formula; space group; case; experiment; theory; remark; result
cubic OsTcTi2 (110) surface; Fm-3m; -; -; r2SCAN+rVV10; -; surface energy γ 3.23 J/m2
monoclinic Rh5Y8C12 (401) surface; C2/m; -; -; r2SCAN meta-GGA; -; surface energy γ 1.77 J/m2
tetragonal FeSb2O6; P4_2/mnm; -; -; r2SCAN meta-GGA; the magnetic order is undecided; net spin moment 0.46 μB per atom
Gd2Mo3O12; C2/c; -; -; r2SCAN+U; -; O vacancy formation energy E_vac at the surface 3.53 eV
orthorhombic BeTlAsO4; Pna2_1; -; -; r2SCAN meta-GGA; -; "volumetric mass density 5.85 g/cc; energy above the lowest-energy combination of other phases -61 meV atom⁻¹; cohesive energy 4.68 eV per atom"
monoclinic CuGe2P3; Cc; -; -; r2SCAN meta-GGA; -; net spin moment 0.00 μB per atom
rhombohedral Er4Sb3Se; R-3m; -; -; r2SCAN+rVV10; -; cell volume per atom 27.0 Å³/atom
zinc-blende boron arsenide; -; -; volume = 13.63 Å³/atom (diffraction); HSE06 hybrid DFT; -; cell volume per atom 13.6 Å³/atom
Fe3Pd8; C2/m; (113) surface; -; RPBE; -; "adsorption energy of atomic oxygen at the GGA-RPBE level 0.80 eV; E_ads of CO (RPBE) -1.10 eV; relative adsorption energy Ead(O) − Ead(CO) at the RPBE level 1.896 eV"
monoclinic CdAg2SiTe3Se; Cm; -; -; DD-RSH-CAM with spin-orbit coupling; -; theoretical energy by which the lowest direct gap exceeds the band gap with the DD-RSH-CAM functional 0.00 eV
cubic ordered Hg0.25Cd0.75Se (100) surface; P-43m; -; -; r2SCAN+rVV10; -; surface energy γ 0.56 J/m2
monoclinic Zr8C3N4; C2/m; -; -; r2SCAN meta-GGA; -; "elongation of the equilibrium crystal shape 1.03; Wulff shape flatness 1.003; mean surface energy of the equilibrium morphology 1.68 J/m2; 5 nm particle formation energy -1.284 eV per atom; equilibrium crystal shape (ECS) sphericity Ψ 0.81"
tetragonal AlMnPt2 (213) surface; I4/mmm; -; -; r2SCAN meta-GGA; -; electron work function 4.51 eV
orthorhombic LiTeBr4; Cccm; -; -; r2SCAN+rVV10; -; "energy above the lowest-energy combination of other phases 47 meV atom⁻¹; cohesive energy 2.47 eV per atom; electronic density of states at the Fermi level N(EF) 0.13 per eV per atom"
LuNiIr; Imma; -; -; r2SCAN meta-GGA; -; cell volume per atom 15.8 Å³/atom
rhombohedral Al4Hf3C6; R-3m; -; -; r2SCAN meta-GGA; -; "γ (most stable face and termination, C-rich limit) 1.17 J/m2; work function Φ for the most stable facet and termination at the C-rich limit 4.15 eV"